## SrMgTi$_2$N$_4$ (P4mm, no. 99)
GLLB-SC results
theoretical direct gap E$_g$,dir: 2.058 eV

## Na$_2$Pt (Fm$\bar{3}$m, no. 225)
HSE06 results
theoretical direct gap E$_g$,dir: 1.268 eV

## AlN (F-43m), -0.75% uniaxial strain along [111]
GW (G0W0@HSE06) results
theoretical direct gap E$_g$,dir: 6.494 eV
experiment: AlN (F-43m): smallest direct gap = 5.93 eV (film, spectroscopic ellipsometry)

## ScAgSe2 (C2/m)
TASK results
theoretical direct gap E$_g$,dir: 1.901 eV

## Y$_2$Sc$_2$AlN$_5$ (R$\bar{3}$m, no. 166)
evGW0@r2SCAN results
theoretical direct gap E$_g$,dir: 2.097 eV

## CaSiSeO$_6$ (P312, no. 149), on the lattice of CaGeSeO6
evGW0@PBEsol results
theoretical direct gap E$_g$,dir: 5.772 eV

## mohite (dicopper tin trisulfide), +0.5% uniaxial strain along [001]
HISS results
theoretical direct gap E$_g$,dir: 1.403 eV
E(ε) − E(0): 0.130 meV atom⁻¹
longitudinal stress in uniaxial tension (+) or compression (−): 0.421 GPa

## SrPbWO$_6$ (P312, no. 149)
AM05 results
theoretical direct gap E$_g$,dir: 1.621 eV